DFT results

- BaCuZnAs2 [I-4m2]: SevenNet-l3i5 (machine-learned potential) (remark: without LO-TO splitting) maximum zone-center phonon frequency (no LO-TO splitting) 166 cm-1
- orthorhombic HfSn2 [Cmcm]: HSE06 (remark: without LO-TO splitting) maximum zone-center phonon frequency (no LO-TO splitting) 182 cm-1
- rhombohedral InGa5BAs7 [R3m]: GFN1-xTB (tight binding) (remark: without LO-TO splitting) maximum zone-center phonon frequency (no LO-TO splitting) 574 cm-1
- rhombohedral Sc2YAl2N5 [R3m], -1.5% biaxial strain in the (0001) plane: PET-OMat-S+D3(BJ) (machine-learned potential) (remark: without LO-TO splitting) maximum zone-center phonon frequency (no LO-TO splitting) 719 cm-1
- tetragonal TaNi4 [I4/m]: HISS (remark: without LO-TO splitting) maximum zone-center phonon frequency (no LO-TO splitting) 254 cm-1
- monoclinic PdPtAuCu2 [Cm], at 5 GPa: EAM (force field) (remark: without LO-TO splitting) maximum zone-center phonon frequency (no LO-TO splitting) 213 cm-1
- Mn2GaC [C2/m]: HSE06 (remark: doubtful; without LO-TO splitting) maximum zone-center phonon frequency (no LO-TO splitting) 568 cm-1
- rock salt CrC, +0.8% biaxial strain in the (110) plane: SOGGA (remark: without LO-TO splitting) maximum zone-center phonon frequency (no LO-TO splitting) 504 cm-1
- monoclinic C2F6S [P21/m], at 3 GPa: r2SCAN+D3(BJ) (remark: without LO-TO splitting) maximum zone-center phonon frequency (no LO-TO splitting) 1856 cm-1
- orthorhombic K2Li4AsSb [Pmm2]: PET-MAD-S 1.6 (machine-learned potential) (remark: without LO-TO splitting) maximum zone-center phonon frequency (no LO-TO splitting) 430 cm-1
- trigonal CaScCu2Pb2 [P-3m1], +1% biaxial strain in the (0001) plane: HSE06 (remark: without LO-TO splitting) maximum zone-center phonon frequency (no LO-TO splitting) 212 cm-1
- trigonal TiWS2Se2 [P-3m1], at 6 GPa: rVV10 (remark: without LO-TO splitting) maximum zone-center phonon frequency (no LO-TO splitting) 371 cm-1
- cubic RbTaF3 [Pm-3m]: PET-OMAD-S (machine-learned potential) (remark: without LO-TO splitting) maximum zone-center phonon frequency (no LO-TO splitting) 446 cm-1
- tetragonal MgTi2Cr [P4/mmm], on the lattice of MgTi2Mo: HISS (remark: without LO-TO splitting) maximum zone-center phonon frequency (no LO-TO splitting) 342 cm-1
- Nb2VMo [F-43m]: PET-OMAD-S (machine-learned potential) (remark: without LO-TO splitting) maximum zone-center phonon frequency (no LO-TO splitting) 262 cm-1
- SrAl2O4 [Pnma]: HSE06 (remark: without LO-TO splitting) maximum zone-center phonon frequency (no LO-TO splitting) 781 cm-1
- orthorhombic Zn5SSe3Te [Imm2]: PET-OMat-S (machine-learned potential) (remark: without LO-TO splitting) maximum zone-center phonon frequency (no LO-TO splitting) 278 cm-1
- MnFeNiGa [F-43m], at 10 GPa: PBEsol (remark: without LO-TO splitting) maximum zone-center phonon frequency (no LO-TO splitting) 284 cm-1
- Ag2Cu [I4/mmm]: HSE06 (remark: without LO-TO splitting) maximum zone-center phonon frequency (no LO-TO splitting) 171 cm-1
- InGaPSb [P3m1], +2.25% shear strain between [0001] and [1-100]: HSE06 (remark: without LO-TO splitting) maximum zone-center phonon frequency (no LO-TO splitting) 334 cm-1
- Sn2InN [R3m]: PBEsol (remark: without LO-TO splitting) maximum zone-center phonon frequency (no LO-TO splitting) 291 cm-1
- rhombohedral NaAgBr6 [R-3]: PBEsol (remark: without LO-TO splitting) maximum zone-center phonon frequency (no LO-TO splitting) 205 cm-1
- orthorhombic PtF2Br2 [Cmmm]: LDA (remark: without LO-TO splitting) maximum zone-center phonon frequency (no LO-TO splitting) 551 cm-1
- Zr2Bi [I4/mmm]: PET-MAD-S 1.6 (machine-learned potential) (remark: without LO-TO splitting) maximum zone-center phonon frequency (no LO-TO splitting) 226 cm-1
- HP3-SiS2: PBEsol (remark: without LO-TO splitting) maximum zone-center phonon frequency (no LO-TO splitting) 541 cm-1 [experiment: SiS2 (bulk chain structure of edge-sharing tetrahedra, Ibam): highest zone-centre phonon = 630 cm⁻¹ (Raman)]
- rhombohedral Nb2Ni3Co [R-3m]: r2SCAN (remark: without LO-TO splitting) maximum zone-center phonon frequency (no LO-TO splitting) 389 cm-1
- monoclinic InAl3Ga3P4Sb3 [Cm]: PBEsol (remark: without LO-TO splitting) maximum zone-center phonon frequency (no LO-TO splitting) 419 cm-1
- tetragonal MoMnFeAl [P4mm], +1.2% biaxial strain in the (100) plane: PBEsol (remark: without LO-TO splitting) maximum zone-center phonon frequency (no LO-TO splitting) 368 cm-1
- CsCl-type CoAl, +4.5% shear strain between [001] and [110]: r2SCAN (remark: without LO-TO splitting) maximum zone-center phonon frequency (no LO-TO splitting) 382 cm-1
- wurtzite AlAs, at 3 GPa: r2SCAN (remark: without LO-TO splitting) maximum zone-center phonon frequency (no LO-TO splitting) 382 cm-1 [experiment: AlAs (zinc blende, F-43m) at ambient pressure: highest zone-centre phonon = 363 cm⁻¹ (Raman)]
- trigonal CaBeZn2S4 [P3m1]: LC-ωPBE (remark: without LO-TO splitting) maximum zone-center phonon frequency (no LO-TO splitting) 633 cm-1
- tetragonal Ca3SnTe4 [I-42m]: PBEsol (remark: without LO-TO splitting) maximum zone-center phonon frequency (no LO-TO splitting) 185 cm-1